First-principles data

Formula	Symmetry	System	experiment	Method	Remark	Result
CsNaTa<sub>2</sub>O<sub>6</sub>	P4/mmm	-	-	GGA-PBE	-	one-third of the trace of the high-frequency dielectric tensor 5.806; n<sub>avg</sub> (long-wavelength limit, mean over directions) 2.410; birefringence n<sub>∥</sub> − n<sub>⊥</sub> relative to the optic axis 0.006
copper(II) sulfide (CuS)	F-43m	-	CuS (P63/mmc): volume 16.82 Å³/atom (55 K, diffraction)	r²SCAN	-	atomic volume 17.2 Å^3/atom
GeSiO<sub>4</sub>	I4<sub>1</sub>md	[110] axis strained uniaxially by +1%	-	GGA-PBEsol	-	atomic volume 8.7 Å^3/atom
Er3Mn4As4	Pmmm	-	-	GGA-PBE	-	a 3.722 angstrom; unit cell dimension b 4.088 angstrom; unit cell dimension c 12.96 angstrom
Sc<sub>4</sub>GaN<sub>5</sub>	R-3m	-	-	PET-OMAD-S (machine-learned potential)	-	frequency of the lowest Γ-point optical mode (negative values denote imaginary frequencies) 97.98 cm-1
TaW<sub>3</sub>Mo<sub>3</sub>	Cm	-0.5% biaxial strain parallel to (001)	-	GGA-PBE	-	a 18.25 angstrom; unit cell dimension b 4.478 angstrom; unit cell dimension c 2.777 angstrom; ρ 15.00 g cm⁻³; mean nearest-neighbour (NN) spacing 2.727 angstrom; smallest first-neighbour distance of molybdenum 2.713 angstrom
WMoS<sub>2</sub>Se<sub>2</sub>	Pm	-	-	GFN1-xTB (tight binding)	-	hole effective mass (harmonic mean over directions) 0.887 m0; arithmetic mean of the Voigt and Reuss shear moduli 32.61 GPa; Young's modulus (Voigt–Reuss–Hill average) 81.56 GPa; Poisson's ratio (Hill) 0.251
GeTiO4	F-43m	-	-	GGA-PBE	doubtful	frequency of the lowest Γ-point optical mode (negative values denote imaginary frequencies) -59.35 cm-1
orthorhombic perovskite barium titanate	-	[010] axis strained uniaxially by +1%	unstrained BaTiO3 (tetragonal perovskite): band gap 3.2 eV (approximate value)	r²SCAN	-	theoretical VBM–CBM gap 2.92 eV
Re<sub>3</sub>B	Cmcm	-	band gap 0 eV (a metal, no gap)	AM05	-	theoretical VBM–CBM gap 0.00 eV
Al2O3	Pnma	-	-	GGA-PBE	-	hole effective mass (harmonic mean over directions) 1.239 m0
manganese sulfide (MnS)	Cmc2<sub>1</sub>	-	-	DFT-LDA	-	theoretical VBM–CBM gap 0.84 eV
Cd<sub>2</sub>STe	P3m1	P3m1-ordered, unlike-pair fraction 12%	-	PET-MAD-S 1.6 (machine-learned potential)	-	E − E(P3m1 order, 25% unlike pairs) -3.929 meV atom⁻¹
Ta<sub>2</sub>NbCN<sub>2</sub>	Cm	-	-	PET-OMat-S (machine-learned potential)	-	arithmetic mean of the Voigt and Reuss shear moduli 168.4 GPa; Young's modulus (Voigt–Reuss–Hill average) 423.9 GPa; max. Γ phonon freq. (computed cell) 756.6 cm-1; energy relative to the ordered Amm2 structure -2.393 meV atom⁻¹
TiSi3O8	C2/m	on the lattice of GeSi3O8	-	HSE	-	theoretical VBM–CBM gap 3.59 eV
Mg<sub>2</sub>Cd<sub>2</sub>HgSe<sub>5</sub>	P3m1	-	-	r²SCAN+D3(BJ)	doubtful: it includes the strain energy of another functional's geometry	heat of formation -0.90 eV/atom
BiAlO<sub>3</sub>	I4/mcm	-	-	GGA-PBE	-	electron effective mass 0.23 m0
PbCdI4	P3m1	-	-	PET-OMat-S+D3(BJ) (machine-learned potential)	-	atomic volume 38.4 Å^3/atom
C40 tungsten disilicide	-	+1.5% biaxial strain parallel to (10-10)	unstrained WSi2 (CrSi2 type (C40), P6222): density 10.12 g/cm³ (X-ray density); unstrained WSi2 (CrSi2 type, hexagonal, P6222): a = 4.614, c = 6.414 Å (300 K)	r²SCAN	-	unit cell dimension c 6.711 angstrom; ρ 9.724 g cm⁻³; mean nearest-neighbour (NN) spacing 2.590 angstrom; smallest first-neighbour distance of tungsten 2.600 angstrom; longest W bond length in the first coordination shell 2.695 angstrom; strain along the (10-10) plane normal -0.693 %
SnReSe<sub>4</sub>	P-6m2	+1.6% biaxial strain parallel to (0001)	-	rev-vdW-DF2	-	a 3.642 angstrom; unit cell dimension c 12.20 angstrom; ρ 7.352 g cm⁻³; mean nearest-neighbour (NN) spacing 2.663 angstrom; smallest first-neighbour distance of rhenium 2.582 angstrom; longest Re bond length in the first coordination shell 2.582 angstrom
cubic rhenium trioxide	Pm-3m	-	bulk modulus 195.3 GPa (cubic, 293 K, adiabatic, Hill average from single-crystal elastic constants, resonance)	r²SCAN+SOC	-	B<sub>0</sub> 265 GPa
CoNiGeSi	Pmc21	-0.75% biaxial strain in the (100) plane	-	GGA-PBE	-	a 3.306 angstrom; unit cell dimension b 5.862 angstrom; unit cell dimension c 5.245 angstrom; ρ 7.135 g cm⁻³; mean nearest-neighbour (NN) spacing 2.304 angstrom; smallest first-neighbour distance of silicon 2.289 angstrom
GeSi<sub>3</sub>O<sub>8</sub>	C2	-1.6% biaxial strain parallel to (100)	-	PBEsol+D3	-	theoretical smallest direct gap 4.836 eV
NbSSe	-	nanosheet, in the unit cell of MoSSe	-	DFT-LDA	-	average DOS within approximately ±0.2 eV of the Fermi level 0.970 states/eV per atom